compound & symmetry & theory & remark & result & measured \\
\hline
MgCdZnTe2Se & C2 & r2SCAN+SOC & - & cell volume per atom 30.1 Å^3/atom & - \\
Rh4Pt & I4/m & PBEsol & - & incompressibility 295 GPa & - \\
Al7As4Sb3 & R3m & HSE06 & - & computed energy band gap 1.23 eV & Al7As4Sb3 (alloy, F-43m): band gap 1.64 eV (film, photocurrent spectrum) \\
ordered Ba2Mg0.5Zn0.5 & P4/mmm & SevenNet-0 (machine-learned potential) & - & lowest zone-center optical phonon frequency (negative if imaginary) 16.70 cm-1 & - \\
Al6AsN5 & P31m & PET-OMAD-S (machine-learned potential) & - & arithmetic mean of the Voigt and Reuss shear moduli 88.51 GPa; Hill Young's modulus E_H 225.1 GPa; Γ-point frequency of the computational cell's topmost phonon branch 714.9 cm-1; enthalpy of mixing ΔH_mix from the P63mc end members AlN and AlAs 157.4 meV/atom; Poisson's ratio ν_H in the Hill approximation 0.272; polycrystalline longitudinal sound velocity 8.925 km/s & - \\
ordered Ga0.625In0.375P & P3m1 & PBEsol & doubtful: two programs disagree under PBEsol & formation energy from the elements -0.29 eV atom⁻¹ & - \\
La3RuBi & R3m & PBEsol & - & a-axis lattice constant 7.616 Å; unit-cell parameter c 9.331 Å; mass density 7.724 g/cm³; average nearest-neighbour interatomic distance 2.899 Å; average distance d_avg from Ru to the 6 nearest atoms 2.693 Å & - \\
HfPd5Al & P4/mmm & SevenNet-0 (machine-learned potential) & - & C44 54.19 GPa; Poisson's ratio ν_H in the Hill approximation 0.380; polycrystalline longitudinal sound velocity 4.522 km/s; polycrystalline shear wave velocity 1.989 km/s; Debye temperature (elastic) 262.5 K & - \\